hexagonal niobium sulfide (NbS) (space group #187), uniaxially strained by +0.75% along [1-100]
functional: HISS
average volume per atom: 15.2 Å³/atom
experiment: unstrained NbS (P-6m2): volume = 15.55 Å³/atom (diffraction)

C14 TaCo2, uniaxially strained by +4.5% along [11-20]
functional: PBEsol+DMFT
calculated VBM–CBM gap: 0.00 eV

cubic UCo2In intermetallic (space group #225)
functional: DFT-r2SCAN
remark: doubtful
average volume per atom: 16.7 Å³/atom

monoclinic zirconium titanium selenide (ZrTiSe4) (space group #10), uniaxially strained by -1% along [010]
functional: rVV10
average volume per atom: 24.2 Å³/atom
experiment: unstrained ZrTiSe4 (P2/m): volume = 23.13 Å³/atom (diffraction)

tetragonal thallium iron fluoride (Tl2FeF5) (space group #123)
functional: B1WC
net magnetic moment μ: 0.00 μB/atom

SnPbC2 (space group P3m1)
functional: r2SCAN+rVV10
density of states within about 0.4 eV of the Fermi energy: 0.149 states/eV per atom

tetragonal ScB4Sb5 (space group #82)
functional: DFT-r2SCAN
formation enthalpy: 0.38 eV/atom

orthorhombic Si2BiO3 (space group #63)
functional: DFT (LDA)
density of states within about 0.4 eV of the Fermi energy: 0.274 states/eV per atom

hexagonal KSrCO3F (space group #187), (0001)-plane biaxial strain: -3%
functional: GW (G0W0 from PBE)
calculated minimum direct band gap: 6.845 eV
experiment: unstrained KSrCO3F (P-6m2): optical gap = 6.36 eV (single crystal, UV transmission cut-off wavelength)

tetragonal CrCoPt6 intermetallic (space group #99)
functional: DFT-PBEsol
density of states within about 0.4 eV of the Fermi energy: 1.304 states/eV per atom
maximum atom-resolved spin moment: 2.624 μ_B

tetragonal Mg6FeS6O2 (space group #139)
functional: DFT-HSE06
net magnetic moment μ: 0.13 μB/atom

rhombohedral RuNi3Co3Al intermetallic (space group #160)
functional: SevenNet-0 (machine-learned potential)
remark: without LO-TO splitting
highest-frequency Γ mode without LO–TO splitting: 318 cm⁻¹